Simulation summary

At the DFT-PBEsol level, NbVO4 [Pmn21] (+0.75% uniaxial strain along [010]) shows a net magnetic moment μ of 0.32 μB per atom. At the DFT-PBEsol level, aluminum nitride [P6<sub>3</sub>/mmc, #194] (relaxed from the NiAs structure type) shows a cell volume per atom of 8.5 Å³/atom. Experimentally, AlN (P63mc) has a volume of 10.43 Å³/atom (diffraction). At the PET-OMat-S (machine-learned potential) level, Li<sub>12</sub>Mn<sub>4</sub>SO<sub>11</sub> [Amm2, #38] ((010) biaxial strain, ε = +1%) (remark: not the ground state) shows an elastic strain energy of 1.199 meV/atom and an average in-plane stress (σ<sub>xx</sub> + σ<sub>yy</sub>)/2 (tensile > 0) of 1.660 GPa. According to DFT-PBEsol, a free-standing 2D crystal of SnBiSbTe<sub>4</sub> has a conduction-band effective mass of 0.10 m₀. According to PET-MAD-S 1.6 (machine-learned potential), Ga<sub>2</sub>AlP<sub>2</sub>Sb [I-4m2, #119] has a Voigt–Reuss–Hill shear modulus of 41.09 GPa, an E<sub>VRH</sub> of 102.5 GPa, an elastic stiffness coefficient c<sub>11</sub> of 126.9 GPa, an elastic stiffness coefficient c<sub>12</sub> of 25.73 GPa, an elastic stiffness coefficient c<sub>13</sub> of 49.22 GPa and an elastic stiffness coefficient c<sub>33</sub> of 105.7 GPa. At the DFT-PBEsol level, wurtzite cadmium telluride [P6<sub>3</sub>mc, #186] (initially wurtzite) shows a cell volume per atom of 34.3 Å³/atom. In the lab, CdTe (F-43m) shows a volume of 34.01 Å³/atom (diffraction). At the DFT-PBE level, CsRbSn2I6 [P4/mmm] shows a conduction-band effective mass of 0.10 m₀. At the DFT-PBEsol level, FeCo<sub>3</sub>PdNi<sub>3</sub> [P-4m2, #115] (under uniaxial strain of -2.4% in the [001] direction) shows a net magnetic moment μ of 1.22 μB per atom. According to DFT-PBEsol, Hf3Zr3Al6C10 [P-3m1] (-1% uniaxial strain along [0001]) has a cell volume per atom of 11.8 Å³/atom. At the WC level, rutile SnO2 [P42/mnm] shows a formation enthalpy of -1.70 eV per atom. Measurements on it find a formation enthalpy of -577.6 kJ/mol (tetragonal, 298.15 K). At the DFT-PBEsol level, BaSrHf2O6 [P4/mmm] (+1.6% biaxial strain in the (110) plane, other dimensions held) shows an average distance from each atom to its closest neighbor of 2.234 Å, a minimum first-shell coordination distance d<sub>min</sub> of O of 2.068 Å and a longest O–neighbour distance in the first coordination sphere of 2.104 Å. At the vdW-DF2 level, hafnium oxide [P4<sub>2</sub>/nmc, #137] (under uniaxial strain of +0.8% in the [100] direction) shows an elastic strain energy of 0.291 meV/atom and a uniaxial normal stress (compression negative) of 1.440 GPa. At the PET-MAD-S 1.6+D3(BJ) (machine-learned potential) level, Rb2CsScF6 [I4/m] (-2.4% biaxial strain in the (110) plane) shows an elastic strain energy of 5.679 meV/atom and an average in-plane stress (σ<sub>xx</sub> + σ<sub>yy</sub>)/2 (tensile > 0) of -1.899 GPa. At the PBE+D3(BJ) level, VSnS<sub>4</sub> [P-3m1, #164] (+1% [1-100] uniaxial strain, lateral dimensions fixed) shows an average distance from each atom to its closest neighbor of 2.473 Å, a minimum first-shell coordination distance d<sub>min</sub> of V of 2.413 Å and a longest V–neighbour distance in the first coordination sphere of 2.423 Å. According to revPBE, NiFe [Pm-3m, #221] has a net magnetic moment μ of 1.82 μB per atom. In the lab, NiFe (alloy, Fm-3m) shows a saturation moment per atom of 1.64 μB (magnetic induction). At the DFT (LDA) level, CaSrTi2O6 [Amm2] (-2% biaxial strain in the (001) plane) shows a direction-averaged hole mass m<sub>h</sub> (harmonic mean) of 1.191 m₀, an elastic strain energy of 11.52 meV/atom and an average in-plane stress (σ<sub>xx</sub> + σ<sub>yy</sub>)/2 (tensile > 0) of -8.361 GPa. According to TPSS, VMoZn<sub>6</sub> [P4/mmm, #123] ((100) biaxial strain, ε = +2.4%) has an electronic DOS in a window of about ±0.2 eV centered on the Fermi energy of 0.326 states/eV per atom. At the DFT-PBE level, a free-standing 2D crystal of platinum disulfide shows an electron affinity (EA) of 4.57 eV. According to PET-OMat-S (machine-learned potential), Ru<sub>5</sub>Co<sub>3</sub>Al<sub>8</sub> [Pmmm, #47] has a cell volume per atom of 12.9 Å³/atom. At the DFT-PBEsol level, MoAg<sub>6</sub> [Fm-3m, #225] (-1.5% [111] uniaxial strain, lateral dimensions fixed) shows an electronic DOS in a window of about ±0.2 eV centered on the Fermi energy of 0.512 states/eV per atom, a spin polarization P close to the Fermi level of -7.35 %, a maximum spin magnetic moment on a single atom of 2.297 Bohr magnetons, an elastic strain energy of 1.918 meV/atom and a uniaxial normal stress (compression negative) of -2.263 GPa. According to PET-OMat-S (machine-learned potential), HfTi3Si4 [Pm] (+2.4% biaxial strain in the (001) plane) has a cell volume per atom of 16.0 Å³/atom. At the GW (G₀W₀@PBE) level, MoCrS4 [P-6m2] (+1.2% biaxial strain in the (0001) plane) shows a calculated minimum direct band gap of 1.361 eV. According to DFT-PBEsol, Zn4TeSe3 [P-43m] (remark: without LO-TO splitting) has a highest optical phonon frequency at Γ of 205 cm-1. According to WC, Pt4GeSi3 [P21] has a calculated bandgap energy of 0.00 eV. At the DFT-PBE level, vanadium-gallium [Cmmm, #65] shows a calculated bandgap energy of 0.00 eV. When V3Ga (β, Cr3Si type, Pm-3n) is measured, the band gap is 0 eV (a metal, no gap). According to rSCAN, a free-standing 2D crystal of NbSnS<sub>2</sub>Se<sub>2</sub> (remark: doubtful) has a WF of 5.35 eV. At the SevenNet-l3i5+D3(BJ) (machine-learned potential) level, InGaPAs [Pmm2, #25] (under uniaxial strain of +1.2% in the [010] direction) shows a minimum optical phonon frequency ω<sub>min</sub> at the Γ point (imaginary modes negative) of 77.81 cm-1. According to SevenNet-0 (machine-learned potential), In<sub>3</sub>Ga<sub>2</sub>P<sub>2</sub>As<sub>3</sub> [R3m, #160] ((0001) in-plane biaxial strain of +1%, no out-of-plane cell relaxation) has an elastic strain energy of 1.925 meV/atom and an average in-plane stress (σ<sub>xx</sub> + σ<sub>yy</sub>)/2 (tensile > 0) of 1.163 GPa. According to SevenNet-0+D3(BJ) (machine-learned potential), Cu<sub>2</sub>AlGaO<sub>4</sub> [P-3m1, #164] (remark: without LO-TO splitting) has a highest optical phonon frequency at Γ of 772 cm-1. At the DFT-HSE06 level, Pb<sub>2</sub>BiPO<sub>6</sub> [P4/mmm, #123] (at the lattice parameters of Pb<sub>2</sub>BiVO<sub>6</sub>) shows a calculated bandgap energy of 0.00 eV. At the DFT-PBEsol level, CsCNS [Pnma, #62] shows a length of lattice vector a of 7.942 Å, a length of lattice vector b of 6.244 Å, a cell parameter along the c axis of 8.264 Å, a density of 3.095 g/cm3, an average distance from each atom to its closest neighbor of 1.785 Å and a minimum first-shell coordination distance d<sub>min</sub> of C of 1.192 Å. When it is measured, a = 7.978, b = 6.332, c = 8.332 Å (diffraction, on the paper's own axes) and the density is 2.98 g/cm³ (orthorhombic). At the DFT-PBE level, Hf<sub>2</sub>ZrMoO<sub>8</sub> [Amm2, #38] shows a cell volume per atom of 11.0 Å³/atom.